Calculated properties

KLiBe2As2 (space group P63/mmc) by r²SCAN → volume 18.9 Å³/atom
Cu2O (space group No. 227) by r²SCAN → volume 24.5 Å³/atom; vs observed: Cu2O (Pn-3m): volume 12.97 Å³/atom (diffraction)
Fe2InCrSe6 (space group P21/m) by r²SCAN → volume 24.5 Å³/atom
Mn3Fe4Co (space group No. 129) by r²SCAN → volume 12.6 Å³/atom
OsO2 (space group No. 62) by r²SCAN → volume 10.4 Å³/atom; vs observed: OsO2 (P42/mnm): volume 10.75 Å³/atom (diffraction)
BeIF (space group No. 14) by HSE06+D3 → volume 23.9 Å³/atom
RbK2As7 (space group No. 9) by r²SCAN → volume 33.6 Å³/atom
Sr2BC2N2(CN) (space group P1) by r²SCAN → volume 17.4 Å³/atom
tetragonal PbSnF4 by GGA-PBE → volume 18.1 Å³/atom
TiRuO4 (space group No. 109) by r2SCAN+rVV10 → volume 10.5 Å³/atom
CoMn2TaO6 (space group P1) by r²SCAN → volume 10.9 Å³/atom
Th(CO3)2 (space group C2/c) by r2SCAN+rVV10 → volume 11.6 Å³/atom
Co3OCl4 (space group I212121) by r2SCAN+U → volume 24.4 Å³/atom
MgBeSi (space group No. 194) by r²SCAN → volume 15.5 Å³/atom
MnBi (space group No. 129) by r2SCAN+rVV10 → volume 28.4 Å³/atom; vs observed: MnBi (P63/mmc): volume 24.50 Å³/atom (diffraction)
Ti3SnC (space group No. 221) by r²SCAN → volume 15.1 Å³/atom